{"compound": "NaCa2Si3O8(OH)", "space_group": "P-1", "method": "r2SCAN meta-GGA", "volume per atom [A^3/atom]": 12.0, "experiment": "volume = 12.00 Å³/atom (diffraction)"}
{"compound": "Tc2Si", "space_group": "I4/mmm", "method": "r2SCAN meta-GGA", "volume per atom [A^3/atom]": 13.2}
{"compound": "rhombohedral PbCdIn2Te4 (lead cadmium indium telluride)", "space_group": "R3m, rhombohedral", "method": "r2SCAN+rVV10", "volume per atom [A^3/atom]": 32.6}
{"compound": "ZrNi4Cd", "space_group": "P63mc", "method": "r2SCAN meta-GGA", "volume per atom [A^3/atom]": 13.3}
{"compound": "orthorhombic Li3Ni8B6 (lithium nickel boride)", "space_group": "C222, orthorhombic", "method": "DFT (PBE)", "volume per atom [A^3/atom]": 10.2}
{"compound": "monoclinic Ni3BeB2 (nickel beryllium boride)", "space_group": "C2/m, monoclinic", "method": "DFT (PBE)", "volume per atom [A^3/atom]": 8.6}
{"compound": "orthorhombic AcRhO3 (actinium rhodium oxide)", "space_group": "Pnma, orthorhombic", "method": "r2SCAN meta-GGA", "volume per atom [A^3/atom]": 13.1}
{"compound": "monoclinic Ba2CuCrO6 (barium copper chromium oxide)", "space_group": "P2, monoclinic", "method": "r2SCAN+U", "volume per atom [A^3/atom]": 15.8}
{"compound": "Ta3CN", "space_group": "Cmcm", "method": "r2SCAN+rVV10", "volume per atom [A^3/atom]": 12.2}
{"compound": "orthorhombic CaCrO3 (calcium chromium oxide)", "space_group": "Pnma, orthorhombic", "method": "r2SCAN meta-GGA", "volume per atom [A^3/atom]": 10.4}
{"compound": "cubic Zr6VSiC2", "space_group": "Fm-3m, cubic", "method": "DFT (PBE)", "volume per atom [A^3/atom]": 18.3}
{"compound": "tetragonal barium gadolinium tantalate", "method": "DFT (PBE)", "volume per atom [A^3/atom]": 15.6}
{"compound": "IrSBr5", "space_group": "P-1", "method": "DFT-LDA", "volume per atom [A^3/atom]": 25.8}
{"compound": "tetragonal Ti2CoH8 (titanium cobalt hydride)", "space_group": "I4/mmm, tetragonal", "method": "r2SCAN meta-GGA", "volume per atom [A^3/atom]": 5.7}
{"compound": "triclinic TlAgF6 (thallium silver fluoride)", "space_group": "P-1, triclinic", "method": "r2SCAN meta-GGA", "volume per atom [A^3/atom]": 13.6}
{"compound": "Li5Al3Mo2O10", "space_group": "C2/m", "method": "r2SCAN+U", "volume per atom [A^3/atom]": 9.0}
{"compound": "hexagonal RbLiCrO4 (rubidium lithium chromium oxide)", "space_group": "P63, hexagonal", "method": "r2SCAN meta-GGA", "volume per atom [A^3/atom]": 16.4, "experiment": "volume = 16.92 Å³/atom (diffraction)"}
{"compound": "tetragonal BiHfO3F", "space_group": "P4/nmm, tetragonal", "method": "HSE06 hybrid DFT", "volume per atom [A^3/atom]": 12.6}
{"compound": "hexagonal CaZn2F6 (calcium zinc fluoride)", "space_group": "P63/mcm, hexagonal", "method": "r2SCAN meta-GGA", "volume per atom [A^3/atom]": 13.1}
{"compound": "hexagonal Be3CH2", "space_group": "P-62m, hexagonal", "method": "r2SCAN meta-GGA", "volume per atom [A^3/atom]": 7.1}
{"compound": "tetragonal Y3Mg2H4 (yttrium magnesium hydride)", "space_group": "I4/mmm, tetragonal", "method": "r2SCAN meta-GGA", "volume per atom [A^3/atom]": 16.6}
{"compound": "monoclinic FeOsCl8 (iron osmium chloride)", "space_group": "P2/c, monoclinic", "method": "r2SCAN+U+rVV10", "volume per atom [A^3/atom]": 24.0}
{"compound": "monoclinic Ag3Ni2F7 (silver nickel fluoride)", "space_group": "C2/m, monoclinic", "method": "r2SCAN+U", "volume per atom [A^3/atom]": 13.1}
{"compound": "monoclinic manganese(IV) oxyhydroxide", "space_group": "Cm, monoclinic", "method": "r2SCAN+rVV10", "volume per atom [A^3/atom]": 8.1}
{"compound": "TiP-type zirconium monoarsenide", "space_group": "P63/mmc, hexagonal", "method": "r2SCAN meta-GGA", "volume per atom [A^3/atom]": 20.5, "experiment": "volume = 20.16 Å³/atom (diffraction)"}
{"compound": "cubic antimony(III) oxyfluoride", "space_group": "P213, cubic", "method": "DFT (PBE)", "volume per atom [A^3/atom]": 18.0, "experiment": "SbOF (Pnma): volume = 16.62 Å³/atom (diffraction)"}
{"compound": "hexagonal boron triiodide", "space_group": "P63/m, hexagonal", "method": "r2SCAN+rVV10", "volume per atom [A^3/atom]": 38.3, "experiment": "volume = 38.96 Å³/atom (diffraction)"}
{"compound": "orthorhombic Sr4MnO5 (strontium manganese oxide)", "space_group": "Pmn21, orthorhombic", "method": "r2SCAN meta-GGA", "volume per atom [A^3/atom]": 16.2}
{"compound": "AgAlS2", "space_group": "P3m1", "method": "r2SCAN meta-GGA", "volume per atom [A^3/atom]": 18.4, "experiment": "volume = 18.14 Å³/atom (diffraction)"}
{"compound": "orthorhombic Be2NF", "space_group": "Ima2, orthorhombic", "method": "DFT (PBE)", "volume per atom [A^3/atom]": 9.6}
{"compound": "orthorhombic LiMgVF7 (lithium magnesium vanadium fluoride)", "space_group": "C2221, orthorhombic", "method": "r2SCAN+U", "volume per atom [A^3/atom]": 11.0}
{"compound": "hexagonal intermetallic Sr5AuBi3", "space_group": "P63/mcm, hexagonal", "method": "r2SCAN meta-GGA", "volume per atom [A^3/atom]": 35.2}